formula; space group; case; experiment; method; bulk modulus [GPa]
V2LuYO8; I-4m2, no. 119; -; -; DFT-PBEsol; 143
InScBiN3; I4mm, no. 107; -; -; PET-MAD-S 1.6 (machine-learned potential); 125
face-centered cubic Rh; -; -; bulk modulus 267 GPa (polycrystal, 298 K); DFT-PBEsol; 297
Ga2Al2Sr; P-3m1, no. 164; -; -; DFT-PBE; 43
A15 Nb3Sb; -; -; -; DFT-PBEsol; 189
InScN2; P-4m2, no. 115; -; -; DFT (LDA); 150
W2IrPt; Pmm2; -; -; PET-OMAD-S (machine-learned potential); 327
orthorhombic FeS2; -; -; bulk modulus 146.5 GPa (marcasite, 298 K, DAC XRD compression); DFT-PBEsol; 174
Al2NiMo; Fm-3m, no. 225; -; -; DFT-PBEsol; 168
Ga4SbP3; P-43m; -; -; DFT-PBEsol; 73
Sn4SbAs3; Pm-3m, no. 221; -; -; DFT-PBEsol; 70
B1 YSe; -; -; bulk modulus 82 GPa (powder, high-pressure energy-dispersive XRD); DFT-PBEsol; 88
W2Mo; I4/mmm, no. 139; -; -; DFT-PBEsol; 312
NaCl-type KI; -; at p = 3 GPa; KI (rock-salt, Fm-3m) at ambient pressure: bulk modulus 12.4 GPa; DFT-PBE; 24
YNaS2; R-3m, no. 166; -; -; DFT (LDA); 53
AlAgO2; P6_3/mmc, no. 194; -; -; DFT-PBEsol; 171